How well do first-principles methods describe C16H14CoN4O2S2 (P-1)?

Volume
- lab: 11.77 Å³/atom (293 K, diffraction)
- calculated, r²SCAN+rVV10: 10.73 Å³/atom